Calculated properties

With r2SCAN+rVV10, we obtain for orthorhombic intermetallic Li9Rh4Cd2In5 in Pmm2, no. 25 an E_form of -0.30 eV per atom.
With r²SCAN, we obtain for tetragonal SrTeI in P4/nmm, no. 129 an atomic volume of 35.7 Å³/atom.
Calculations on hexagonal zirconium osmium aluminum silicide Zr3Os3AlSi2 in P-62m, no. 189 with r²SCAN yield an atomic volume of 16.2 Å³/atom.
Calculations on orthorhombic tantalum cobalt telluride Ta8CoTe in Pmmn, no. 59 with r2SCAN+rVV10 yield an E_form of 0.04 eV per atom.
Calculations on rhombohedral Lu2ZnP2S in R3m, no. 160 with r2SCAN+rVV10 yield an E_form of -1.53 eV per atom.
Calculations on hexagonal lithium iron zinc germanide LiFe6Zn2Ge4 in P6/mmm, no. 191 with r²SCAN yield an E_form of -0.02 eV per atom.
With r²SCAN, we obtain for rhombohedral intermetallic NiBe9 in R-3m, no. 166 a crystal density of 2.88 g/cc, an energy above the convex hull of competing phases of 40 meV per atom, an E_coh of 3.99 eV per atom and a DOS at the Fermi level of 0.14 per eV per atom.
Calculations on BaMnCuP2 in Cmme with r²SCAN yield an E_form of -0.84 eV per atom.
Calculations on Li10Fe9O19 in P-1 with r2SCAN+U yield a total magnetic moment per atom of 0.11 μ_B/atom.
Calculations on rhombohedral zirconium aluminum carbide Zr3Al4C6 in R-3m, no. 166 with r²SCAN yield a total magnetic moment per atom of 0.00 μ_B/atom.
Calculations on 2H-LiTaS2 (ion: Li, by: vacancy, directions: 1) with r2SCAN (on a learned potential's structures, which DFT didn't relax again where its forces were small, with any size correction from that potential's own relaxations) yield a lithium vacancy migration energy of 0.70 eV.
With r2SCAN+rVV10, we obtain for Sr4Ag2C6Se5 in R32 a theoretical bandgap of 0.12 eV.
With the Hubbard-I limit (on PBEsol, with multiplets scaled to measurement), we obtain for cubic cerium gold antimonide Ce3Au3Sb4 in I-43d, no. 220 a f-ion oxidation state (Hubbard-I) of 3 and a VB → f electron transfer energy in the Hubbard-I limit of 3.8 eV.
Calculations on tetragonal barium neodymium zinc sulfide BaNd2ZnS5 in I4/mcm, no. 140 with GGA-PBE yield an atomic volume of 23.8 Å³/atom. When BaNd2ZnS5 (I4/mcm) is measured, the volume is 23.24 Å³/atom (diffraction).
With r2SCAN+rVV10, we obtain for LiCuTe in P63mc a total magnetic moment per atom of 0.00 μ_B/atom.
Calculations on orthorhombic barium magnesium telluride BaMg2Te3 in Cmcm, no. 63 with r2SCAN+rVV10 yield a total magnetic moment per atom of 0.00 μ_B/atom.